orthorhombic HfBeSr₂S₅ [Cmc2₁] by r²SCAN => volume 22.1 Å³ per atom
orthorhombic MnCaAs₂ [Fmm2] by r²SCAN => volume 21.2 Å³ per atom
Ba6Te5Se [C2/m] by r2SCAN+rVV10 => volume 41.9 Å³ per atom
hexagonal In₄Sc₅ [P6₃/mcm] by r²SCAN => volume 23.0 Å³ per atom
orthorhombic Zr₂FeLaN₄ [Cmcm] by r²SCAN => volume 12.9 Å³ per atom
hexagonal InZr₄C₂Te [P6̄m2] by r²SCAN => volume 18.3 Å³ per atom
monoclinic SrMnTiP₃O₁₂ [Cc] by r2SCAN+U => volume 13.1 Å³ per atom
CdAt2 [R-3m] by r2SCAN+rVV10 => volume 38.7 Å³ per atom
monoclinic Na₅ClF₄ [C2/m] by r²SCAN => volume 14.4 Å³ per atom
cubic Co₄CrZr [F4̄3m] by r²SCAN => volume 13.2 Å³ per atom
CsPbYCl6 [P312] by r2SCAN+rVV10 => volume 36.6 Å³ per atom
rhombohedral GaTe [R3̄m] by r2SCAN+rVV10 => volume 30.4 Å³ per atom [measured: GaTe (C2/m): volume 29.94 Å³/atom (diffraction)]